DFT results

We ran DFT (r2SCAN) on the As<sub>2</sub>Cu<sub>2</sub>Sr(100) surface [I4/mmm] (6.2 Å film) and found that its surface energy is 0.91 J/m2.
When the B<sub>4</sub>Co(010) surface [Pnnm] (8.0 Å film) is calculated with DFT-PBEsol, the work function is 5.52 eV.
When a Te-for-Cl substitution (TeCl) in ClMg<sub>2</sub>P [R3m] (under +1.2% of biaxial strain in the (0001) plane (on the ordered crystal's own axes), 1 in 7) is calculated with DFT-PBE, the lattice constant a is 4.302 Å, the lattice constant c is 20.50 Å, the mean distance from the doped site to its 4 nearest neighbours is 2.816 Å and the change in volume per atom is 4.194 %.
When GdCoNi4 [Cmmm] is calculated with DFT (r2SCAN), the density of states within about 0.4 eV of the Fermi level is 0.805 states/eV per atom, the spin polarisation near the Fermi level is -56.08 % and the largest spin moment on one atom is 6.713 μB.
We ran WC on a (11-20) thin film of BaSi<sub>2</sub> (about 10 Å thick, with Sc for the outermost Ba) and found that its density of states within about 0.2 eV of the Fermi level is 0.498 states/eV per atom.
We ran DFT-PBEsol on Sc2GaAl3N6 [Cm] and found that its density is 3.793 g/cm³, its mean distance to the nearest neighbour is 1.931 Å, its lattice constant a is 5.556 Å, its lattice constant b is 9.627 Å, its lattice constant c is 5.631 Å and its β of the conventional cell is 109.3 °.
We ran DFT-PBEsol on Al<sub>2</sub>GeO<sub>7</sub>Si [Cm] and found that its volume is 10.5 Å³/atom.
We ran DFT-PBEsol on W substituting for In in InGaO3 [R3c] (1 in 8) and found that its lattice constant a is 5.274 Å, its lattice constant c is 13.82 Å, its mean distance from the doped site to its 6 nearest neighbours is 2.059 Å and its change in volume per atom is 0.644 %.
When HfTiS4 [P-3m1] is calculated with PBE+D3(BJ), the lattice constant a is 3.493 Å and the lattice constant c is 11.27 Å.
We ran PBE+D4 on a 2D sheet of BNO<sub>2</sub> [Pmm2] (1 layer) (remark: doubtful) and found that its ionization potential is 7.54 eV.
We ran DFT (LDA) on Mn<sub>2</sub>O<sub>7</sub>V<sub>2</sub> [C2/m] and found that its volume is 11.5 Å³/atom. In the lab, Mn2O7V2 (C2/m) shows a volume of 12.85 Å³/atom (diffraction).
We ran r²SCAN+D3(BJ)-ATM on GeS<sub>4</sub>Sn [I4<sub>1</sub>/a] and found that its volume is 24.3 Å³/atom.
When a 2D sheet of GaInSeTe [R3m] (1 layer) is calculated with PBEsol+D3(BJ) (remark: doubtful), the electron affinity is 4.52 eV.
We ran r²SCAN+D3(BJ) on AlInN<sub>2</sub> [P3m1] and found that its calculated band gap is 1.26 eV. In the lab, Al0.5In0.5N (alloy, wurtzite, P63mc) shows an optical gap of 2.56 eV (film, sputtered on sapphire, degenerate n-type 10^20-10^21 cm-3, Burstein-Moss shifted).
We ran DFT-PBEsol on the orthorhombic IrSi(001) surface (6.3 Å film) and found that its density of states within about 0.2 eV of the Fermi level is 0.440 states/eV per atom.
When the GeO<sub>4</sub>Si(110) surface [C222<sub>1</sub>] (10.2 Å film) is calculated with DFT-PBE, the mean distance to the nearest neighbour is 1.668 Å, the distance between the film's outermost nuclei is 6.892 Å and the shortest distance between two atoms is 1.631 Å.
When Al<sub>5</sub>GaIn<sub>2</sub>O<sub>12</sub> [P1] is calculated with DFT-PBE, the volume is 11.1 Å³/atom.
We ran DFT-PBEsol on neutral Ne in an interstitial position (Ne<sub>i</sub>) in NiSbY [F-43m] (24-atom cell, from the pure elements) and found that its formation energy is 2.08 eV.
When a Mg-for-Si substitution (MgSi) (next to 1 Ge and 3 Si) in GeSi<sub>3</sub> [P3m1] (1 in 27) is calculated with RPBE (remark: doubtful), the substitution energy is 1.64 eV.
When Bi substituting for Sn (next to 6 Au) in AuCuSn2 [P-6m2] (1 in 16) is calculated with rev-vdW-DF2, the density of states within about 0.4 eV of the Fermi level is 0.326 states/eV per atom.
When the AsGa<sub>3</sub>P<sub>2</sub>(100) surface [I-4m2] (3.9 Å film) is calculated with HSE06@PBE, the calculated band gap is 2.50 eV.
We ran MACE-MPA-0 (machine-learned potential) on CdO<sub>3</sub>Zr [R32] and found that its elastic constant C44 is 32.60 GPa, its Poisson's ratio (Hill average) is 0.376, its longitudinal speed of sound in a polycrystal is 5.407 km/s, its transverse speed of sound in a polycrystal is 2.412 km/s and its elastic Debye temperature is 336.9 K.
When rutile MoO2 [P42/mnm] is calculated with WC, the formation energy is -2.05 eV/atom. Experimentally, it has a formation enthalpy of -130 kcal/mol (tetragonal, TiO2 type, 298 K).
When Al3InN2P2 [R3m] is calculated with SevenNet-l3i5 (machine-learned potential), the volume is 16.2 Å³/atom.
We ran DFT-PBEsol on a neutral Zn vacancy (VZn) (site 2 of 3) in MgO<sub>6</sub>Zn<sub>5</sub> [R3] (24-atom cell, from the pure elements) and found that its formation energy is 5.61 eV.
We ran DFT-PBE on ScBr2Cl [Pm] (remark: doubtful: it relaxed to a cell whose proportions differ from the given one's by over 8%) and found that its volume is 39.9 Å³/atom.
We ran DFT-PBEsol on the CoNi<sub>6</sub>(100) surface [C2/m] (9.9 Å film) and found that its magnetic moment is 0.81 μB/atom.
We ran WC on CuIr [P-6m2] and found that its calculated band gap is 0.00 eV.
When FLi<sub>4</sub>N [I4<sub>1</sub>/a] is calculated with PET-MAD-S 1.6 (machine-learned potential), the elastic constant C11 is 100.0 GPa, the elastic constant C12 is 43.06 GPa, the elastic constant C13 is 22.15 GPa, the elastic constant C33 is 123.5 GPa and the elastic constant C44 is 34.48 GPa.
We ran DFT-PBEsol on Cd substituting for Ga (site 1 of 2) in defect chalcopyrite HgGa2Te4 [I-4] (1 in 10) and found that its lattice constant a is 6.087 Å, its lattice constant c is 11.86 Å, its mean distance from the doped site to its 4 nearest neighbours is 2.778 Å and its change in volume per atom is 0.265 %.
When a sheet of B2O3 [R-3c] (4 layers) is calculated with DFT (LDA), the electron effective mass is 0.54 m_e.
We ran DFT-PBEsol on the wurtzite ClCu(10-10) surface [P6<sub>3</sub>mc] (6.4 Å film) and found that its calculated smallest direct gap is 1.339 eV. Experiment gives bulk ClCu (F-43m) an optical gap of 3.2 eV (Z3 exciton absorption).